DFT (PBEsol) predicts that TiAl3-type NbGa3 ((001)-plane biaxial strain: +1.5%, cell clamped out of plane) has a D(E) averaged from about 0.2 eV below to about 0.2 eV above EF of 0.164 states/eV per atom, an avg. Fermi velocity vF of 3.348 10⁵ m/s, an intraband plasma frequency ωp (isotropic average) of 2.222 eV, an ωp ∥ c of 2.315 eV, a ⟨ρλ⟩ (orientational average) of 46.39 10⁻¹⁶ Ω m² and an in-plane ρλ product of 53.59 10⁻¹⁶ Ω m².
Experiment gives Mg2SiO4 (Pnma) an optical gap of 8.4 eV (optical absorption and reflectivity). HSEsol gives Mg2SiO4 (Fd-3m) a theoretical min. direct gap of 6.841 eV.
PET-MAD-S 1.6 (machine-learned potential) predicts that TiNbC (R3m) has a lowest zone-center optical phonon frequency (negative if imaginary) of 217.7 cm⁻¹.
DFT (PBEsol) gives ScAgSe2 (P-3m1) ((0001)-plane biaxial strain: +1.5%, cell clamped out of plane) a conduction-band effective mass of 0.49 m0.